First-principles data

PtZrS₄, sheet by PET-OMat-S (machine-learned potential) (remark: without LO-TO splitting) -> highest phonon wavenumber at q = 0 (without LO–TO splitting) 325 cm⁻¹
NbGaS₂Se₂, sheet by HSE06@PBE (remark: doubtful) -> ionization potential (IP) 5.83 eV
MoWO₆ [P4cc, no. 103], (001) in-plane biaxial strain of -0.75% by r²SCAN -> strain perpendicular to the (001) plane 0.358 %
Ge₂As₂Te₅ [P3̄m1, no. 164], (0001) in-plane biaxial strain of +1.6% by rev-vdW-DF2 -> unit cell dimension a 4.217 Å, cell length c 16.38 Å, mass density 6.142 g/cm^3, avg. NN distance rNN 2.935 Å, shortest As–neighbor distance in the first coordination shell 2.876 Å, longest As bond length in the first coordination shell 3.045 Å [expt.: unstrained Ge2As2Te5 (trigonal, P-3m1): a = 4.084, c = 17.01 Å, density 6.3 g/cm³ (X-ray density)]
orthorhombic PtSi [Pnma], -0.75% biaxial strain in the (010) plane by r²SCAN -> unit cell dimension a 5.569 Å, unit-cell edge length b 3.643 Å, cell length c 5.914 Å, mass density 12.35 g/cm^3, avg. NN distance rNN 2.413 Å, shortest Pt–neighbor distance in the first coordination shell 2.413 Å [expt.: PtSi (Pnma): a = 5.577 Å (diffraction, on the paper's own axes); unstrained PtSi (MnP type, Pnma): density 12.394 g/cm³ (X-ray density)]
TiZr₂HfO₈ [Cmmm, no. 65], -3% (001) biaxial strain, out-of-plane dimension fixed by HSE -> calculated Eg^dir 4.374 eV
WVZr [Imma, no. 74] by rev-vdW-DF2 -> D(E) averaged from about 0.2 eV below to about 0.2 eV above EF 1.142 states/eV per atom
SrBaO₂ [R3̄m, no. 166], (0001) in-plane biaxial strain of -4.5% by r²SCAN (remark: without LO-TO splitting) -> highest phonon wavenumber at q = 0 (without LO–TO splitting) 452 cm⁻¹
MoSSe, sheet, +1.5% equibiaxial in-plane strain by Stillinger-Weber (force field) -> total energy per atom referenced to zero strain 5.285 meV per atom, mean in-plane stress (σxx + σyy)/2 (negative in compression) 1.821 N/m
Zn2SnSiO6 [R3], -1.2% biaxial strain in the (0001) plane by GGA-PBEsol -> strain perpendicular to the (0001) plane 0.920 %
GaHg [Aem2, no. 39] by GGA-PBE (remark: doubtful) -> D(E) averaged from about 0.2 eV below to about 0.2 eV above EF 0.356 states/eV per atom
Al₈Fe₃Ho₂Tm [Immm, no. 71] by GGA-PBE -> mean atomic volume 17.6 A^3/atom
PbGeO₂ [P4/nmm, no. 129] by r²SCAN -> average electron effective mass 0.35 m0
Mo₂S₂SeTe [P3m1, no. 156], (0001) in-plane biaxial strain of +1% by DFT-LDA -> lowest optical phonon frequency at Γ (imaginary shown as negative) 28.69 cm⁻¹
NiPtCo₆ [P6̄m2, no. 187], -0.8% [0001] uniaxial strain by SevenNet-l3i5 (machine-learned potential) -> mean atomic volume 11.5 A^3/atom
SnGe₄STe₄ [R3m, no. 160], (0001) in-plane biaxial strain of +1.6% by rev-vdW-DF2 -> mean atomic volume 27.5 A^3/atom
ZrSiO₄ [Cmmm, no. 65], in the ZrTiO₄ lattice by LAK -> calculated E_gap 1.94 eV [expt.: unstrained ZrSiO4 (body-centred tetragonal, I41/amd): band gap 6.5 eV (approximate experimental value)]
InSbSe3 [R3m] by DFT-LDA -> D(E) averaged from about 0.2 eV below to about 0.2 eV above EF 0.416 states/eV per atom
ZnNi₂TiSr [Amm2, no. 38], (001) in-plane biaxial strain of +1% by PET-OMat-S (machine-learned potential) -> total energy per atom referenced to zero strain 0.897 meV per atom, mean biaxial stress (tension positive) 0.747 GPa
rock-salt BaSe [Fm-3m] by GGA-PBEsol -> mean atomic volume 35.1 A^3/atom [expt.: volume 35.94 Å³/atom (diffraction)]
MgSiP₂O₈ [Amm2, no. 38] by WC -> calculated Eg^dir 3.724 eV
NbCoCu [Imma] by PET-OMat-S (machine-learned potential) -> formation enthalpy 0.01 eV per atom
Hf₄Sr₂PbBaO₁₂ [I4/mmm, no. 139], (001) in-plane biaxial strain of +0.5% by r²SCAN -> total energy per atom referenced to zero strain 0.779 meV per atom, mean biaxial stress (tension positive) 1.996 GPa
CdKF₃ [Pm3̄m, no. 221], in the KZnF₃ lattice by GGA-PBEsol -> B0 179 GPa